DFT results

* KCa9 (R-3m): r2SCAN atomic volume 45.1 A^3/atom
* Ru₃Rh₃Ge₈ (C2): PBEsol atomic volume 15.5 A^3/atom
* YBr₄O(ClO₂) (Pc): r2SCAN+rVV10 atomic volume 23.1 A^3/atom
* NdOs₂BeB (F222): r2SCAN atomic volume 15.9 A^3/atom
* GeO(SO4) (C2/c): r2SCAN+D4 atomic volume 11.0 A^3/atom
* PdO2 (P42/mnm), no spin: r2SCAN+rVV10 atomic volume 10.6 A^3/atom
* Os4B4H (P-3m1): r2SCAN atomic volume 9.4 A^3/atom
* Na₂LiP (P6₃/mmc): r2SCAN atomic volume 20.0 A^3/atom
* Ba₃Hg₁₀In (Immm): r2SCAN+rVV10 atomic volume 27.8 A^3/atom
* RbCuAu₂ (P6/mmm): r2SCAN+rVV10 atomic volume 27.1 A^3/atom
* hexagonal BaVSe₃ (P6₃/mmc): r2SCAN atomic volume 25.4 A^3/atom [measured: volume 24.87 Å³/atom (diffraction)]
* MgNiF6 (R-3): r2SCAN+U atomic volume 11.0 A^3/atom
* NASICON-type lithium titanium phosphate: r2SCAN+rVV10 atomic volume 12.1 A^3/atom [measured: volume 12.11 Å³/atom (diffraction)]
* Cs2OsO4 (Cmc21): r2SCAN atomic volume 24.3 A^3/atom
* Sr₂AlSbO₆ (Fm-3m): r2SCAN atomic volume 11.7 A^3/atom
* chalcopyrite zinc germanium arsenide: r2SCAN+rVV10 atomic volume 22.3 A^3/atom [measured: volume 22.40 Å³/atom (diffraction)]
* Dy₂Hg₂Sn (P4/mbm): r2SCAN atomic volume 25.3 A^3/atom
* NO₂Cl (nitryl chloride) (P2₁): optB86b-vdW atomic volume 17.6 A^3/atom
* CaH₂F₂ (Pa-3): r2SCAN atomic volume 9.0 A^3/atom
* CsTaO₂(OH)₂ (P31m): r2SCAN atomic volume 13.1 A^3/atom
* LuHf₂Rh₂Sb₃ (Imm2): r2SCAN atomic volume 22.5 A^3/atom
* Hf3Nb4Pt (P4mm): r2SCAN atomic volume 18.9 A^3/atom
* V₂O₅ (vanadium pentoxide) (Cmm2): r2SCAN+rVV10 atomic volume 12.2 A^3/atom [measured: V2O5 (Pmmn): volume 12.65 Å³/atom (diffraction)]
* CuIn₃S₅ (C222): HSE06+D3 atomic volume 23.5 A^3/atom
* Rb₃TaO₄ (C2): r2SCAN atomic volume 23.6 A^3/atom
* NaB₂F₇ (Cmcm): r2SCAN+rVV10 atomic volume 13.8 A^3/atom
* V₆ReGa (Pm-3): r2SCAN atomic volume 13.5 A^3/atom
* kieserite-type MgSeO₄·H₂O: r2SCAN atomic volume 10.7 A^3/atom
* MgBeGa₂Te₅ (P1): r2SCAN atomic volume 30.2 A^3/atom
* ScNbGaC (P-6m2): r2SCAN atomic volume 15.4 A^3/atom
* SrRu2P2 (I4/mmm): r2SCAN+rVV10 atomic volume 18.1 A^3/atom
* ZrNbCN (P4/mmm): r2SCAN atomic volume 11.7 A^3/atom